Simulation summary

## InAl₆P₇ (space group R3m, #160), +2% uniaxial strain along [11-20]
TPSSh results
theoretical band gap: 1.50 eV

## BaLa₂FeO₆ (space group R3̄, #148)
HSE03 results
largest spin moment on one atom: 2.085 μB

## YScZr6Cu4 (space group Pmm2)
DFT-r2SCAN results
volume: 19.9 Å³/atom

## ScGaWO₆ (space group P3̄1c, #163)
DFT-r2SCAN results
remark: doubtful
hole mass (harmonic mean over directions): 2.658 m_e

## Hf₄PbC₂As (space group P6̄m2, #187)
DFT-PBEsol results
density of states within about 0.2 eV of the Fermi level: 0.273 states/eV per atom

## MgCdSn₂O₄ (space group Cmmm, #65), on the lattice of MgCdZn2O4
DFT-r2SCAN results
density of states within about 0.2 eV of the Fermi level: 0.252 states/eV per atom

## LiNbIrGa (space group F4̄3m, #216)
HSE12 results
theoretical smallest direct gap: 1.967 eV
hole mass (harmonic mean over directions): 0.283 m_e

## C14H12N2O4 (space group P-1)
rVV10 results
energy of formation: -0.33 eV/atom

## Fe6GaTl (space group P4/mmm), +0.75% biaxial strain in the (001) plane
DFT-HSE06 results
density of states within about 0.2 eV of the Fermi level: 0.377 states/eV per atom
spin polarisation near the Fermi level: -36.88 %
largest spin moment on one atom: 2.989 μB

## MnAlB (space group C2/m, #12), +3.6% biaxial strain in the (001) plane, other dimensions held
HISS results
theoretical band gap: 0.77 eV

## SrY2S3 (space group Immm)
r2SCAN-L results
energy of formation: -2.20 eV/atom

## C12H4Cl4S4 (space group P21/c)
HSE06+D3(BJ) results
theoretical smallest direct gap: 3.185 eV

## Cu₄Rh₂NiAl₇ (space group C2/m, #12)
r2SCAN+rVV10 results
remark: doubtful: it includes the strain energy of another functional's geometry
energy of formation: -0.56 eV/atom

## Mn3FeB3C (space group Pm), +1.6% biaxial strain in the (001) plane
DFT-PBEsol results
volume: 8.0 Å³/atom

## CsCl-type ScAs (space group Pm3̄m, #221)
WC results
volume: 18.8 Å³/atom
experiment: ScAs (Fm-3m): volume = 20.39 Å³/atom (diffraction)

## La3Pd2O7 (space group I4/mmm)
PBEsol+U results
theoretical band gap: 0.00 eV